Within r²SCAN+D3(BJ), Te-I (remark: without LO-TO splitting) is found to have a maximum zone-center phonon frequency (no LO-TO splitting) of 138 cm^-1. In the lab, it shows a highest zone-centre phonon of 141.2 cm⁻¹ (powder, Raman).
Within DFT (LDA), CuCdS2 [P-4m2] is found to have a θ_D from the mean sound velocity of 197.8 K.
Within DFT (PBE), Sn5SeTe4 [I4/mmm] is found to have a volume of 32.4 Å3/atom.
MnRhSb6 [C2/m] was studied in DFT (PBEsol), where its density equals 7.514 g cm⁻³, its average nearest-neighbor distance equals 2.583 Å, its length of lattice vector a equals 13.03 Å, its length of lattice vector b equals 9.233 Å, its unit-cell parameter c equals 9.216 Å and its β angle of the conventional unit cell equals 134.9 deg.
Within DFT (PBEsol), TaP [P-6m2] is found to have a minimum optical phonon frequency ω_min at the Γ point (imaginary modes negative) of 346.8 cm^-1.
Hg3AsSe4I [P63mc] (+1.12% shear strain between [1-100] and [11-20]) was studied in HSE06@PBE, where its theoretical bandgap equals 1.87 eV. Measurements on unstrained Hg3AsSe4I (P63mc) find a band gap of 2.13 eV (optical absorption).
LaSi₂NbO₈ [I4̄m2] was studied in DFT (PBE), where its elastic stiffness constant C33 equals 410.0 GPa, its elastic stiffness constant C44 equals 46.08 GPa, its Poisson's ratio from the Hill-averaged bulk and shear moduli equals 0.336, its longitudinal acoustic velocity (polycrystalline average) equals 7.265 km/s, its transverse sound velocity v_t of the polycrystalline aggregate equals 3.607 km/s and its θ_D from the mean sound velocity equals 524.6 K.
Within SCAN, WMo3C4 [P63/mmc] (+2.4% biaxial strain in the (0001) plane) is found to have a density of states within about 0.4 eV of the Fermi energy of 0.371 states/eV per atom.
Within DFT (PBE), ScHfCr4 [P-3m1] is found to have a volume of 14.9 Å3/atom.
Zn2SiO4 [I-42d] (+3.6% uniaxial strain along [001], other dimensions held) was studied in DFT (PBEsol), where its theoretical bandgap equals 2.54 eV. Experimentally, unstrained Zn2SiO4 (willemite, R-3) has a band gap of 5.4 eV.
ordered InP₀.₈₇₅As₀.₁₂₅ [Cm] ((010)-plane biaxial strain: -3%) was studied in HSE06@PBE, where its theoretical E_g^dir equals 1.141 eV.
PdSeTe [P3m1] was studied in LDA (VWN), where its theoretical bandgap equals 0.00 eV.
Within DFT (PBE), TiSi₂O₆ [C222] is found to have a reciprocal of the direction-averaged inverse hole effective mass of 2.149 m_0.
Within PBE+D3(BJ), 1T-SnSe2 [P-3m1] is found to have a minimum optical phonon frequency ω_min at the Γ point (imaginary modes negative) of 123.4 cm^-1.
Within GFN1-xTB (tight binding), zinc-blende InP ((001)-plane biaxial strain: -1%) is found to have a strain energy per atom of 1.283 meV atom⁻¹ and a ⟨σ_∥⟩ (tension positive) of -0.784 GPa.
Within DFT (PBEsol), alpha-BiNbO₄ (+4.5% shear deformation between [100] and [010]) (remark: doubtful) is found to have an average electron effective mass of 0.99 m_0.
ordered Ge₀.₁₂₅Si₀.₈₇₅ [I4̄2m] (in the unit cell of SnSi₇) was studied in DFT (PBEsol), where its theoretical bandgap equals 0.51 eV.
GeSi₂ [P3̄m1] ((0001)-plane biaxial strain: -1%) was studied in DFT (PBEsol), where its reciprocal of the direction-averaged inverse hole effective mass equals 0.176 m_0, its strain energy per atom equals 2.814 meV atom⁻¹ and its ⟨σ_∥⟩ (tension positive) equals -2.126 GPa.
YInAl2N4 [P4/mmm] (on the lattice of ScInAl2N4) was studied in PET-OMat-S+D3(BJ) (machine-learned potential), where its bulk elastic modulus equals 271 GPa.
Within revPBE, Rb2Mg8YLuSb8 [C2/m] (+2% biaxial strain in the (001) plane) is found to have a reciprocal of the direction-averaged inverse hole effective mass of 0.215 m_0.
yttrium indium nitride (Y₂InN₃) [Immm] was studied in DFT (PBE), where its bulk elastic modulus equals 154 GPa.
ordered PbS₀.₅Se₀.₅ [Pmm2] (+1% [010] uniaxial strain) was studied in WC (remark: doubtful), where its strain energy per atom equals 1.190 meV atom⁻¹ and its uniaxial tensile stress (negative in compression) equals 1.348 GPa.
Within DFT (PBEsol), ordered Cd₀.₅Zn₀.₅O [Cm] (+2.25% shear deformation between [010] and [100]) is found to have a theoretical bandgap of 0.00 eV.
Within MACE-MPA-0 (machine-learned potential), ordered W₀.₁₂₅Mo₀.₈₇₅N [P6̄m2] is found to have a minimum optical phonon frequency ω_min at the Γ point (imaginary modes negative) of 57.88 cm^-1.
Within PET-OMAD-S+D3(BJ) (machine-learned potential), Cs2Sn2Cl3Br3 [P4mm] is found to have an elastic stiffness constant C44 of 4.37 GPa and a Poisson's ratio from the Hill-averaged bulk and shear moduli of 0.314.
Within DFT (PBE), Mn2AlC2 [Cmmm] is found to have a density of 5.876 g cm⁻³, an average nearest-neighbor distance of 1.983 Å, a length of lattice vector a of 2.601 Å, a length of lattice vector b of 12.80 Å, a unit-cell parameter c of 2.731 Å and an average of the 2 shortest interatomic distances from the C site of 1.601 Å.
h-BN [P6₃/mmc] (under biaxial strain of +2% in the (0001) plane, other dimensions fixed) was studied in GFN1-xTB (tight binding), where its minimum optical phonon frequency ω_min at the Γ point (imaginary modes negative) equals 20.09 cm^-1.
Within DFT (PBEsol), the Ba-Au compound BaAu₂ [P6/mmm] is found to have a mean magnitude of the group velocity on the Fermi surface of 6.768 10⁵ m/s.
Within PBE+D3(BJ), magnesium zinc chloride (Mg₂ZnCl₆) [C2/m] is found to have a density of 2.768 g cm⁻³, an average nearest-neighbor distance of 2.484 Å, a length of lattice vector a of 18.63 Å, a length of lattice vector b of 3.595 Å, a unit-cell parameter c of 6.201 Å and a β angle of the conventional unit cell of 109.3 deg.
Within optB88-vdW, BiSbO₄ [P4̄m2] (under 10 GPa) is found to have a volume of 12.7 Å3/atom. Experiment gives BiSbO4 (C2/c) at ambient pressure a volume of 12.86 Å³/atom (293 K, diffraction).
Within GFN1-xTB (tight binding), WZrSSe₃ [P3m1] (remark: doubtful: it relaxed to a cell whose proportions differ from the given one's by over 8%) is found to have a density of states within about 0.2 eV of the Fermi energy of 0.260 states/eV per atom, a G_Hill of 21.75 GPa, a Hill-averaged Young's modulus of 57.30 GPa, an elastic stiffness constant C11 of 133.8 GPa, an elastic stiffness constant C12 of 47.30 GPa and an elastic stiffness constant C13 of 16.14 GPa.
Within MACE-MPA-0 (machine-learned potential), indium gallium aluminum oxide (InGaAl₂O₆) [Cm] (remark: without LO-TO splitting) is found to have a maximum zone-center phonon frequency (no LO-TO splitting) of 788 cm^-1.